We ran DFT (PBE) on Li<sub>2</sub>TaNbO<sub>6</sub> in P4/m (remark: without LO-TO splitting) and found that its top optical phonon is 857 cm-1.
We ran DFT (PBE) on Rb<sub>2</sub>PtC<sub>2</sub> in P-3m1 (lattice fixed to that of K<sub>2</sub>PtC<sub>2</sub>) (remark: without LO-TO splitting) and found that its top optical phonon is 1808 cm-1. In experiments on unstrained Rb2PtC2 (P-3m1), the highest zone-centre phonon is 1833 cm⁻¹ (powder, Raman).
When MgLu in Pm-3m is calculated with PET-OMAD-S (machine-learned potential) (remark: without LO-TO splitting), the top optical phonon is 224 cm-1.
When ordered Sc<sub>0.6</sub>Ga<sub>0.4</sub>N in I4/mmm is calculated with PET-OMAD-S (machine-learned potential) (remark: without LO-TO splitting), the top optical phonon is 691 cm-1.
When epsilon-hafnium dihydride is calculated with MACE-MPA-0 (machine-learned potential) (remark: doubtful: it relaxed to a cell whose proportions differ from the given one's by over 8%; without LO-TO splitting), the top optical phonon is 1280 cm-1.
We ran PET-OMAD-S (machine-learned potential) on Y<sub>6</sub>ScAlN<sub>8</sub> in C2/m (remark: without LO-TO splitting) and found that its top optical phonon is 605 cm-1.
When Ca<sub>3</sub>Li<sub>3</sub>SbPAs in P-6 is calculated with MACE-MPA-0 (machine-learned potential) (remark: without LO-TO splitting), the top optical phonon is 335 cm-1.
We ran CHGNet 0.3.0 (machine-learned potential) on ordered Si<sub>0.375</sub>Ge<sub>0.625</sub> in P-43m ((001) in-plane biaxial strain of -0.5%) (remark: without LO-TO splitting) and found that its top optical phonon is 228 cm-1.
We ran PBE+D3(BJ) on sulphotsumoite (Bi<sub>3</sub>Te<sub>2</sub>S) (-2.4% biaxial strain in (0001), no Poisson relaxation) (remark: without LO-TO splitting) and found that its top optical phonon is 226 cm-1.
When Ge3Si in P-3m1 (+1% biaxial strain in the (11-20) plane) is calculated with Tersoff (force field) (remark: without LO-TO splitting), the top optical phonon is 423 cm-1.
We ran DFT (PBEsol) on MgCdZn<sub>2</sub>S<sub>4</sub> in Pm (remark: without LO-TO splitting) and found that its top optical phonon is 373 cm-1.
When B1 indium nitride is calculated with MS2 (remark: doubtful; without LO-TO splitting), the top optical phonon is 291 cm-1. Experiment gives InN (F-43m) a highest zone-centre phonon of 457 cm⁻¹ (film, Raman scattering).